Calculated properties

| Crystal | Space group | System | Theory | Remark | Result | lab value |
|---|---|---|---|---|---|---|
| tetragonal ZnAl2SnN4 | I-42m | - | optPBE-vdW | - | computed minimum direct band gap 1.535 eV | - |
| tetragonal SrCuSeF | P4/nmm | - | evGW@r²SCAN | - | computed minimum direct band gap 2.868 eV | SrCuSeF (P4/nmm): optical gap 2.8 eV (at an unstated temperature, by optical transmission, on a film) |
| MgHg2Pb2Te5 | Imm2 | - | DFT (PBEsol) | - | computed minimum direct band gap 0.746 eV | - |
| tetragonal AgCuCdSiTe4 | I-4 | +1.6% (001) biaxial strain | HSEsol | - | computed minimum direct band gap 0.978 eV | - |
| rhombohedral ScSb3Se6 | R-3m | +0.5% (0001) biaxial strain | rev-vdW-DF2 | doubtful: the gap is so narrow that the bands may be crossed or inverted | computed minimum direct band gap 0.147 eV | - |
| rhombohedral InAlO3 | R3c | -2% (10-10) biaxial strain | HSEsol | - | computed minimum direct band gap 4.076 eV | - |
| ZnO | - | - | GW (G0W0 from PBE) | - | computed minimum direct band gap 1.892 eV | band gap 3.34 eV |
| chalcopyrite CuGaTe2 | - | uniaxial strain ∥ [100]: -1.5% | PBE0 | - | computed minimum direct band gap 1.905 eV | unstrained CuGaTe2 (chalcopyrite, I-42d): band gap 1.23 eV |
| alpha-quartz SiO2 | P3121 | - | DFT-LDA | - | computed minimum direct band gap 6.040 eV | SiO2 (P42/mnm): optical gap 8.75 eV (single crystal, 290 K, optical absorption threshold) |
| monoclinic HfSnPt2Se8 | P2/m | - | revTPSS | - | computed minimum direct band gap 0.832 eV | - |
| trigonal AgScSe2 | P3m1 | cell parameters taken from AgAlSe2 | DFT (PBEsol) | - | computed minimum direct band gap 0.675 eV | - |
| triclinic C22H12S2 | P1 | - | mTASK | - | computed minimum direct band gap 1.714 eV | - |
| InAl5As3Bi3 | P3m1 | - | SOGGA11-X | - | computed minimum direct band gap 1.685 eV | - |
| tetragonal MgZn2HgSe4 | I-4 | - | evGW0@r²SCAN | - | computed minimum direct band gap 2.182 eV | - |
| monoclinic C3H6S | P21/c | pressurized to 3 GPa | DFT-LDA | - | computed minimum direct band gap 1.572 eV | - |
| LiLuO2 | I41/amd | +1.5% biaxial strain in the (110) plane | DFT (r2SCAN) | - | computed minimum direct band gap 4.555 eV | - |
| cubic Kr | Im-3m | - | B3PW91 | - | computed minimum direct band gap 9.215 eV | Kr (Fm-3m): band gap 11.6 eV (exciton series limit in absorption and reflection) |
| triclinic C10H18Br2N4Te2Sn | P-1 | - | HSE06+D3(BJ) | - | computed minimum direct band gap 3.580 eV | - |
| orthorhombic SrCaAg4Ge2S8 | P222 | - | DFT (r2SCAN) | - | computed minimum direct band gap 0.729 eV | - |
| tetragonal ordered Ge0.5Si0.5O2 | I41md | - | DFT (PBEsol) | - | computed minimum direct band gap 3.016 eV | - |
| cubic Mg6SnO8 | Fm-3m | - | r²SCAN0 | - | computed minimum direct band gap 6.833 eV | - |
| CsRbLa2O4 | P-6m2 | -2% uniaxial strain along [1-100] | DD-RSH-CAM | - | computed minimum direct band gap 5.633 eV; median photon energy hν for optical transitions 11.56 eV | - |
| orthorhombic C4H10N2O2 | Pnma | +1.6% (100) biaxial strain | revPBE0 | - | computed minimum direct band gap 6.935 eV | - |
| triclinic C16H11N3 | P-1 | pressurized to 1 GPa | HSE06+D3 | - | computed minimum direct band gap 2.527 eV | - |
| trigonal WMo2Se4Te2 | P3m1 | - | r²SCAN+D3(BJ) | - | computed minimum direct band gap 0.695 eV | - |
| BaTiSe3 | P3m1 | +1.5% shear strain between [0001] and [11-20] | PBE0 | - | computed minimum direct band gap 1.984 eV | unstrained BaTiSe3 (P31c): band gap 0.2 eV (lowest absorption edge in polarised infrared transmission) |
| tetragonal Mg2ZnO3 | I4/mmm | -1% (100) biaxial strain | DFT (PBEsol) | - | computed minimum direct band gap 3.384 eV | - |
| monoclinic K3InH2F4 | C2/m | - | hybrid DFT (HSE06) | - | computed minimum direct band gap 6.554 eV | - |
| orthorhombic ordered Hf0.5Zr0.5O2 | Cmmm | - | WC | - | computed minimum direct band gap 3.682 eV | - |
| rhombohedral Ga7As3Sb4 | R3 | - | hybrid DFT (HSE06) | - | computed minimum direct band gap 0.920 eV | - |
| La2Mo4O15 | P21/c | - | SOGGA | - | computed minimum direct band gap 3.314 eV | - |
| orthorhombic SrPb4Se4S | Immm | -3% biaxial strain parallel to (100), zero out-of-plane strain | hybrid DFT (HSE06) | - | computed minimum direct band gap 1.118 eV; strain-induced change in total energy 21.86 meV per atom; average in-plane normal stress (+ tensile, − compressive) -4.232 GPa | - |